Calculated properties

As measured, the (110) surface of GaAs (F-43m) has an electron affinity of 4.07 eV (single crystal, (110) face, photoelectric threshold minus gap). When the (110) surface plane of cubic GaAs (6.0 Å film) is calculated with GGA-PBEsol, the electron affinity is 4.86 eV.

When the (11-20) surface plane of Sn2CGe (#160) (5.9 Å film) is calculated with DFT-LDA, the calculated E_gap is 0.19 eV.

When MnFeP2Te6 (#146) is calculated with rVV10 (remark: doubtful), the calculated E_gap is 0.00 eV.

When the (111) surface of PdCd3 (Pm-3m) (4.8 Å film) is calculated with GGA-PBEsol, the ⟨dNN⟩ is 2.835 Å, the film thickness (nucleus to nucleus) is 2.708 Å and the separation of the closest pair of atoms is 2.835 Å.

We ran MACE-MPA-0 (machine-learned potential) on Zn3CdGe2Si2O12 (#1) and found that its mean atomic volume is 9.4 Å³ per atom.

When P incorporated on the C sublattice (3-fold site) in ZrSiC2 (#160) (1 in 14) is calculated with GGA-PBEsol, the cell parameter a is 3.322 Å, the c-axis lattice parameter is 17.10 Å, the average distance from the dopant site to its 3 nearest neighbors is 2.331 Å and the ΔV_atom/V_atom is 3.503 %.

When Zr substituting for Ta in TaSi2 (Fddd) (6.25% Zr) is calculated with GGA-PBE, the density of states within about 0.4 eV of the Fermi energy is 0.296 states/eV per atom.

When the (110) surface of Rb2ClI (P4/mmm) (14.6 Å film) is calculated with PBE+D3(BJ) (remark: doubtful: it includes the strain energy of another functional's geometry), the surface energy is 0.23 J/m2.

When Bi incorporated on the S sublattice in Y2SSe2 (#187) (under -1% of biaxial strain in the (0001) plane (on the ordered crystal's own axes), 1 in 7) is calculated with PBE0, the calculated width of the largest electronic gap close to EF is 0.767 eV and the calculated ε(lowest unoccupied) − ε(highest occupied) is 0.000 eV.

We ran GGA-PBEsol on TaIn3 (#123) and found that its calculated density is 10.29 g/cm^3, its ⟨dNN⟩ is 3.034 Å, its mean Ta–neighbor distance (8 nearest neighbors) is 3.044 Å and its mean In–neighbor distance (8 nearest neighbors) is 3.044 Å.

In experiments on bulk BAs (zincblende, F-43m), the band gap is 1.83 eV (single crystal, UV-Vis transmission). When a nanosheet of BAs (#156) (3 layers) is calculated with PW91, the calculated E_gap is 0.57 eV.

When a sheet of WMoSe4 (C2/m) (2 layers) is calculated with PBE+D3(BJ), the energy of cleavage is 0.58 J/m2.